HfTe [No. 109] was studied in derived from r²SCAN and from the RPA on formation and cohesion (on r²SCAN's orbitals), where its absolute deviation of the functional's formation energy E$_{f}$ from the RPA value equals 0.01 eV atom⁻¹.
NaMgP [No. 129] was studied in LAK, where its density ρ equals 2.07 g/cc and its formation energy with respect to competing phases equals 22 meV per atom.
Cr$_{6}$C [No. 12] was studied in r2SCAN, where its average volume per atom equals 12 Å^3/atom.
Fe3CuAl2 [Amm2] was studied in PBEsol, where its average volume per atom equals 12 Å^3/atom.
Within r²SCAN+rVV10, Cd$_{4}$O(OH)$_{3}$Cl$_{3}$ [No. 12] is found to have a formation energy per atom of -1.3 eV atom⁻¹.
Within r²SCAN+U+rVV10, Ni$_{3}$SnO$_{5}$ [No. 15] is found to have a max. atomic moment of 1.68 Bohr magnetons, a net magnetization of 0.00 T and a ferromagnetic stabilization energy relative to the lowest competing magnetic order of -58 meV per magnetic atom.
rhombohedral AsI3 [R-3] was studied in r2SCAN, where its average volume per atom equals 43 Å^3/atom. Measurements on it find a volume of 40.19 Å³/atom (diffraction).
HfTi$_{3}$O$_{5}$ [No. 5] was studied in r²SCAN+U, where its average volume per atom equals 12 Å^3/atom.
BaIr$_{5}$B$_{3}$ [No. 8] was studied in r2SCAN, where its formation energy per atom equals -0.4 eV atom⁻¹.
a (0001)-oriented Li$_{3}$In$_{3}$Sn$_{5}$ surface [No. 160] was studied in r²SCAN+rVV10, where its surface energy γ equals 0.7 J m-2.
Cr25Ge3 [P-4m2] was studied in r2SCAN, where its density ρ equals 6.91 g/cc, its formation energy with respect to competing phases equals 18 meV per atom, its cohesive energy (E$_{coh}$) equals 3.51 eV atom⁻¹ and its Fermi-level density of states equals 0.43 per eV per atom.
Within r2SCAN, CuGaMoO$_{5}$ [No. 29] is found to have a density ρ of 5.01 g/cc and a cohesive energy (E$_{coh}$) of 5.05 eV atom⁻¹.
Within r²SCAN+rVV10, Mn$_{2}$GeTaSe$_{6}$ [No. 148] is found to have a max. atomic moment of 4.37 Bohr magnetons, a net magnetization of 0.00 T and a ferromagnetic stabilization energy relative to the lowest competing magnetic order of -45 meV per magnetic atom.
Ni2O3 [R-3c] was studied in r²SCAN+U, where its elastic shear modulus equals 81 GPa and its tensile modulus equals 214 GPa.
Within r2SCAN, YAg$_{3}$PdO$_{4}$ [No. 1] is found to have a theoretical bandgap energy of 0.4 eV.
MnPdF$_{6}$ [No. 148] was studied in r²SCAN+U, where its density ρ equals 4.62 g/cc and its formation energy with respect to competing phases equals -2 meV per atom.